Simulation summary

crystal & space group & functional & result & observed \\
\hline
CuTa & #129 & DFT-r2SCAN & mass density 13.49 g/cc; mean distance to the closest neighbouring atom 2.634 Å; length of lattice vector a 3.234 Å; unit cell dimension c 5.757 Å; shortest interatomic distance involving Cu 2.595 Å & - \\
SnSiO₄ & #65 & DFT-PBEsol & mass density 5.862 g/cc; mean distance to the closest neighbouring atom 1.839 Å; length of lattice vector a 6.276 Å; unit cell dimension b 6.437 Å; unit cell dimension c 2.956 Å; average distance from the Si site to its 6 nearest neighbors 1.831 Å & - \\
MoWSb₂I₂ & #187 & rev-vdW-DF2 & mass density 8.979 g/cc; mean distance to the closest neighbouring atom 2.799 Å; length of lattice vector a 3.393 Å; unit cell dimension c 14.41 Å; average distance from the Sb site to its 3 nearest neighbors 2.776 Å & - \\
Ca3Cu3SbPAs & P-6 & DFT-PBEsol & mass density 5.263 g/cc; mean distance to the closest neighbouring atom 2.696 Å; length of lattice vector a 6.806 Å; unit cell dimension c 4.236 Å; average distance from the Cu site to its 12 nearest neighbors 2.969 Å & - \\
TiHfCuAs₃ & #25 & DFT-PBEsol & mass density 8.581 g/cc; mean distance to the closest neighbouring atom 2.609 Å; length of lattice vector a 3.539 Å; unit cell dimension b 3.608 Å; unit cell dimension c 7.800 Å; average distance from the As site to its first coordination shell 2.651 Å & - \\
Ni₂Ru & #225 & DFT-PBE & mass density 8.145 g/cc; mean distance to the closest neighbouring atom 2.436 Å; length of lattice vector a 5.627 Å; average distance from the Ni site to its 4 nearest neighbors 2.436 Å & - \\
Li₆SiWSe₈ & #111 & DFT-PBE & mass density 3.017 g/cc; mean distance to the closest neighbouring atom 2.414 Å; length of lattice vector a 6.282 Å; unit cell dimension c 12.35 Å; average distance from the Se site to its first coordination shell 2.461 Å & - \\
cadmium selenide & #194 & DFT-PBEsol & mass density 6.982 g/cc; mean distance to the closest neighbouring atom 2.834 Å; length of lattice vector a 3.996 Å; unit cell dimension c 6.583 Å; average distance from the Se site to its 6 nearest neighbors 2.834 Å & CdSe (wurtzite, P63mc): density = 5.6738 g/cm³ (298 K, X-ray density) \\
tin carbide & #186 & DFT-r2SCAN & mass density 6.745 g/cc; mean distance to the closest neighbouring atom 2.185 Å; length of lattice vector a 3.569 Å; unit cell dimension c 11.67 Å; average distance from the Sn site to its 4 nearest neighbors 2.186 Å & - \\
indium & #229 & DFT-PBE & mass density 6.857 g/cc; mean distance to the closest neighbouring atom 3.306 Å; length of lattice vector a 3.817 Å; average distance from the In site to its 8 nearest neighbors 3.306 Å & In (face-centred tetragonal, I4/mmm): density = 7.31 g/cm³ (293 K) \\
TaScO₂Te₂ & #156 & PBE+D3(BJ) & mass density 7.469 g/cc; mean distance to the closest neighbouring atom 2.370 Å; length of lattice vector a 3.315 Å; unit cell dimension c 11.98 Å; average distance from the O site to its 3 nearest neighbors 2.081 Å & - \\
δ′-NbN & P63/mmc & DFT-PBEsol & mass density 8.516 g/cc; mean distance to the closest neighbouring atom 2.193 Å; length of lattice vector a 2.957 Å; unit cell dimension c 5.506 Å; average distance from the Nb site to its 6 nearest neighbors 2.193 Å & a = 2.968, c = 5.535 Å (δ', anti-NiAs type, nominal formula, NbNx); NbN (NaCl type, Fm-3m): density = 8.371 g/cm³ (298 K, theoretical, from lattice constants) \\
NaCsI₂ & #164 & DFT-PBE & mass density 3.684 g/cc; mean distance to the closest neighbouring atom 3.486 Å; length of lattice vector a 4.925 Å; unit cell dimension c 8.790 Å; average distance from the Na site to its 6 nearest neighbors 3.364 Å & - \\
YP & Fm-3m & DFT-PBEsol & mass density 4.527 g/cc; mean distance to the closest neighbouring atom 2.801 Å; length of lattice vector a 5.603 Å; average distance from the P site to its 6 nearest neighbors 2.801 Å & density = 4.388 g/cm³ (X-ray), a = 5.661 Å (X-ray diffraction) \\
Ti₃ZrO₈ & #156 & DFT-PBE & mass density 1.917 g/cc; mean distance to the closest neighbouring atom 1.826 Å; length of lattice vector a 6.050 Å; unit cell dimension c 9.917 Å; average distance from the Ti site to its 4 nearest neighbors 1.822 Å & - \\
Pd₄GeSi & #187 & DFT-r2SCAN & mass density 10.01 g/cc; mean distance to the closest neighbouring atom 2.553 Å; length of lattice vector a 4.224 Å; unit cell dimension c 5.648 Å; average distance from the Pd site to its first coordination shell 2.774 Å & - \\